First-principles data

We ran DFT (r2SCAN) on CuCo2Ge2 (P-6m2) and found that its net moment is 0.00 μB/atom. When the (310) surface of Zr4MnCu (P4/mcc) is calculated with DFT (r2SCAN), the surface energy is 1.94 J/m2. We ran DFT (r2SCAN) on SnCu2S3 (Cc) and found that its volume is 20.0 Å³/atom. As measured, SnCu2S3 (Cc) has a volume of 20.11 Å³/atom (diffraction). When InAgI4 (I-4) is calculated with r2SCAN+rVV10, the bulk modulus is 12 GPa. We ran DFT (r2SCAN) on V5Si3N (P63/mcm) and found that its bulk modulus is 216 GPa. When AlNb4C2 (P63/mmc) is calculated with DFT (r2SCAN), the shear modulus is 120 GPa and the Young's modulus is 301 GPa. When Zr3Tc2Zn (P-3m1) is calculated with the RPA on formation and cohesion (on r2SCAN's orbitals), the cohesive energy by the RPA is 5.85 eV per atom. We ran diffusion Monte Carlo on cohesion (with LDA's fixed nodes, against r2SCAN) on Na2MgCl4 (Pbam) and found that its correction by diffusion Monte Carlo to the cohesive energy is 0.03 eV per atom. When LiMnO4·3H2O(30-31) (P63mc) (non-spin-polarized) is calculated with DFT (r2SCAN) (remark: may be polar), the surface energy is 0.23 J/m2. We ran DFT (r2SCAN) on Cu3Ni2Ba (Cmcm) and found that its bulk modulus is 87 GPa. We ran hybrid DFT (HSE06) on sulvanite-type TaCu3Se4 (P-43m) and found that its calculated band gap is 2.43 eV. In experiments on TaCu3Se4 (P-43m), the band gap is 2.35 eV. When AlNi3O6 (R3) is calculated with DFT (r2SCAN), the volume is 8.9 Å³/atom. We ran DFT (r2SCAN) on Zr2MgH6 (P-3m1) (remark: the crystal is unstable) and found that its energy to give off H2 is 0.75 eV per molecule. We ran RPBE against the same mixture relaxed again on Co2HgS4 (Fd-3m) (compare: mixture) and found that its energy in RPBE above the mixture of its competing phases is 38 meV per atom. When AlFe3Ho2(11-23) (R-3m) is calculated with DFT (r2SCAN), the surface energy is 1.55 J/m2. We ran G0W0@r2SCAN on Li2MnWO6 (R3) (start: r²SCAN) and found that its band gap by G0W0 from r2SCAN is 2.46 eV, its least direct gap within one spin by G0W0 from r2SCAN is 2.50 eV, its splitting of the conduction edge between the spins by G0W0 from r2SCAN is 0.00 eV and its splitting of the valence edge between the spins by G0W0 from r2SCAN is 0.00 eV.